Simulation summary

Compound, Symmetry, Functional, Remark, Result, expt.
Ru4AlSi3, Im-3m, optB88-vdW, doubtful: it includes the strain energy of another functional's geometry, formation energy -0.49 eV/atom, -
blue gold (AuIn2), -, r2SCAN meta-GGA, -, volume 23.7 Å³/atom, volume = 22.91 Å³/atom (diffraction)